Simulation summary

* Pd6K7Se12I (R3m): DFT-HSE06 calculated band gap 1.40 eV
* WS2 (P31m): DFT-HSE06 calculated band gap 1.10 eV [lab value: WS2 (2H, P63/mmc): band gap = 1.35 eV]
* Mo2NaO4 (P-1): DFT-HSE06 calculated band gap 1.00 eV
* MgAs2 (P41212): DFT-HSE06 calculated band gap 1.82 eV
* SnSiTe2 (Cm): DFT-r2SCAN calculated band gap 0.30 eV
* Y3ScO6 (Ia-3): r²SCAN0 calculated band gap 6.43 eV
* LiBeAl3NO2F13 (R3m): r²SCAN+rVV10 calculated band gap 3.43 eV
* W4Al3B4 (Immm): r²SCAN+rVV10 calculated band gap 0.00 eV
* AlMo2Ge3 (P4mm): DFT-r2SCAN calculated band gap 0.00 eV
* GeSi2O6 (C2/c): DFT-HSE06 calculated band gap 6.85 eV
* IrBO3 (R-3c): DFT-HSE06 calculated band gap 3.56 eV
* Nb2MgO4 (P63/mmc): DFT-HSE06 calculated band gap 2.06 eV
* Li6WNiAs4 (I222): DFT-HSE06 calculated band gap 0.91 eV
* NiZrB2O6 (R-3): DFT-HSE06 calculated band gap 5.15 eV
* half-Heusler BiNiZr: DFT-r2SCAN calculated band gap 0.00 eV
* FrH (Fm-3m): an optimally tuned hybrid with spin-orbit coupling calculated band gap 4.10 eV
* PbSr3S4 (I4/mmm): DD-RSH-CAM with spin-orbit coupling calculated band gap 1.91 eV
* ordered Cd0.5Zn0.5S (I-42d): DD-RSH-CAM with spin-orbit coupling calculated band gap 3.24 eV
* Al3Co2Mn5V2 (I4mm): DFT-r2SCAN calculated band gap 0.00 eV
* Au5Si3 (Cmmm): DFT-r2SCAN calculated band gap 0.00 eV
* SnRh2NiCu4O8 (P2/m): r²SCAN+U calculated band gap 1.31 eV
* SnMg2Te4 (I-4): r²SCAN+rVV10 calculated band gap 1.16 eV
* TiRh2MgO6 (R3): r²SCAN+U calculated band gap 1.06 eV
* Rh2O3 (Pbcn): DFT-r2SCAN calculated band gap 0.98 eV [lab value: Rh2O3 (corundum, R-3c): optical gap = 1.22 eV (298 K, indirect, reflectance)]